Computed values

crystal & symmetry & functional & remark & result & measured \\
\hline
Ba5Rh2Au & I4/mcm & r2SCAN & - & average QTAIM atomic volume of Ba 32.3 Å³; average QTAIM atomic volume of Rh 32.9 Å³; average QTAIM atomic volume of Au 46.7 Å³ & - \\
CaCu(SeO3)2 & C2/c & r2SCAN+U & - & asymptotic Curie temperature -15 K & - \\
monoclinic Ca$_{4}$Au$_{5}$Ga$_{3}$ & Cm & r2SCAN & metallic, and in good metals electrons carry most of the heat & bulk modulus divided by modulus of rigidity 2.65; v$_{l}$ 3.50 km s⁻¹; shear sound velocity 1.75 km s⁻¹; average speed of sound 1.97 km s⁻¹; Debye temperature θ$_{D}$ 210 K; theoretical minimum κ$_{L}$ 0.50 W m⁻¹ K⁻¹ & - \\
C20H18N2O8 & P-1 & r2SCAN+rVV10 & - & volume per atom 9.1 Å³ per atom & volume = 9.75 Å³/atom (293 K, diffraction) \\
Ti2Ni21B6 & Fm-3m & r2SCAN & - & average net Bader charge per Ti atom 1.53 e; average net Bader charge per Ni atom -0.06 e; average net Bader charge per B atom -0.28 e & - \\
monoclinic La$_{2}$Hf$_{2}$O$_{7}$ & P2$_{1}$ & r2SCAN & - & bulk modulus −V(∂P/∂V) 131 GPa & - \\
BaRuSn3 & I4mm & r2SCAN & - & ρλ product along the least favorable axis 20.1 ×10⁻¹⁶ Ω m² & - \\
tetragonal Ti$_{2}$VO$_{6}$ & P4$_{2}$/mnm & r2SCAN+U & - & asymptotic Curie temperature -7.0 K & - \\